crystal & symmetry & system & lab value & method & remark & result \\
\hline
Re4S4TeSe3 & R3m & - & - & DFT-r2SCAN & - & highest Gamma-point phonon wavenumber of the calculated cell 466.5 cm-1; energy of mixing ΔE_mix (reference states: ReSTe and ReSSe, both in space group F-43m) 9.036 meV per atom \\
NbPt3 & Fmmm & - & - & PET-MAD-S 1.6 (machine-learned potential) & - & highest Gamma-point phonon wavenumber of the calculated cell 181.2 cm-1 \\
Fr2PI3Br2 & Cm & - & - & BEEF-vdW & - & highest Gamma-point phonon wavenumber of the calculated cell 342.4 cm-1; energy of mixing ΔE_mix (reference states: Fr2PBr5 and Fr2PI5, both in space group I4mm) 5.169 meV per atom \\
Cd6Te4SSe & Cm & - & - & DFT-PBEsol & - & highest Gamma-point phonon wavenumber of the calculated cell 260.6 cm-1; energy of mixing ΔE_mix (reference states: Cd6S5Se and Cd6Te5Se, both in space group P31m) 5.424 meV per atom \\
ordered Al1.5Ga0.5O3 & Pc & - & - & DFT-r2SCAN & - & highest Gamma-point phonon wavenumber of the calculated cell 794.9 cm-1; energy of mixing ΔE_mix (reference states: Ga2O3 and Al2O3, both in space group Pbcn) 2.676 meV per atom \\
CrP4 & Immm & - & - & PET-OMat-S (machine-learned potential) & - & highest Gamma-point phonon wavenumber of the calculated cell 411.4 cm-1 \\
ordered SnS0.5Se0.5 & Pmn2_1 & - & - & r2SCAN+rVV10 & - & highest Gamma-point phonon wavenumber of the calculated cell 265.4 cm-1 \\
Sb2Se2BrCl & Pm & - & - & rVV10 & - & highest Gamma-point phonon wavenumber of the calculated cell 204.9 cm-1; energy of mixing ΔE_mix (reference states: SbSeCl and SbSeBr, both in space group P3m1) 1.770 meV per atom \\
AlB2-type MnB2 & - & -0.75% uniaxial strain along [1-100] & - & MACE-MPA-0 (machine-learned potential) & - & highest Gamma-point phonon wavenumber of the calculated cell 887.0 cm-1; E(ε) − E(0) 0.592 meV per atom; uniaxial stress σ (positive in tension) -3.539 GPa \\
NaIO3 & R3c & - & - & DFT-r2SCAN & - & highest Gamma-point phonon wavenumber of the calculated cell 791.6 cm-1 \\
MoWO4 & P4/mmm & - & - & DFT-r2SCAN & - & highest Gamma-point phonon wavenumber of the calculated cell 705.3 cm-1; largest single-site spin moment (m_max) 1.504 μB \\
Zr2TiN & Immm & - & - & PET-OMat-S (machine-learned potential) & - & highest Gamma-point phonon wavenumber of the calculated cell 618.6 cm-1 \\
BiAg2NaBr4Cl2 & P1 & - & - & DFT-r2SCAN & - & highest Gamma-point phonon wavenumber of the calculated cell 211.6 cm-1; energy of mixing ΔE_mix (reference states: NaAg2BiBr6 and NaAg2BiCl6, both in space group R3) 1.288 meV per atom \\
La4AuAl & P4/mmm & - & - & PET-OMat-S (machine-learned potential) & doubtful: it relaxed to a cell whose proportions differ from the given one's by over 8% & highest Gamma-point phonon wavenumber of the calculated cell 207.4 cm-1 \\
K4Ca2Cd2BiSb3 & Fmm2 & - & - & DFT-HSE06 & - & highest Gamma-point phonon wavenumber of the calculated cell 207.1 cm-1; energy of mixing ΔE_mix (reference states: K2CaCdSb2 and K2CaCdBi2, both in space group P-4m2) 0.937 meV per atom \\
CoTi2 & I4/mcm & - & - & PET-OMAD-S (machine-learned potential) & - & highest Gamma-point phonon wavenumber of the calculated cell 269.6 cm-1 \\
SnZrMg4O8 & P2/m & - & - & DFT-r2SCAN & - & highest Gamma-point phonon wavenumber of the calculated cell 719.6 cm-1; energy of mixing ΔE_mix (reference states: Mg2ZrO4 and Mg2SnO4, both in space group Pbam) 0.638 meV per atom \\
In2CuLiTeSe3 & Cm & - & - & PET-OMat-S (machine-learned potential) & - & highest Gamma-point phonon wavenumber of the calculated cell 336.9 cm-1; energy of mixing ΔE_mix (reference states: LiCuIn2Te4 and LiCuIn2Se4, both in space group I-42m) 6.693 meV per atom \\
Cu2HgCl3I & P1 & - & - & DFT-HSE06 & - & highest Gamma-point phonon wavenumber of the calculated cell 226.8 cm-1 \\
Bi2Ba2O2Te3 & C2/m & - & - & SevenNet-0 (machine-learned potential) & - & highest Gamma-point phonon wavenumber of the calculated cell 472.9 cm-1 \\
MnTe & Cmc2_1 & -1.2% biaxial strain in the (100) plane & unstrained MnTe (hexagonal NiAs type, P63/mmc): ordered moment 4.8 μB (for Mn, neutron diffraction) & DFT-PBEsol & - & highest Gamma-point phonon wavenumber of the calculated cell 204.7 cm-1; largest single-site spin moment (m_max) 4.106 μB; E(ε) − E(0) 1.311 meV per atom; average in-plane stress (tensile positive) -0.598 GPa \\
Pt2IBr3 & P1 & - & - & DFT-r2SCAN & - & highest Gamma-point phonon wavenumber of the calculated cell 236.1 cm-1; energy of mixing ΔE_mix (reference states: PtI2 and PtBr2, both in space group P21/c) 4.879 meV per atom \\
Zn2Mg3S2SeTe2 & Cm & - & - & DFT-PBEsol & - & highest Gamma-point phonon wavenumber of the calculated cell 350.9 cm-1; energy of mixing ΔE_mix (reference states: Zn5S2SeTe2 and Mg5S2SeTe2, both in space group Cm) 40.66 meV per atom \\
CsKO2Cl & Cm & - & - & MACE-MPA-0 (machine-learned potential) & - & highest Gamma-point phonon wavenumber of the calculated cell 1142 cm-1 \\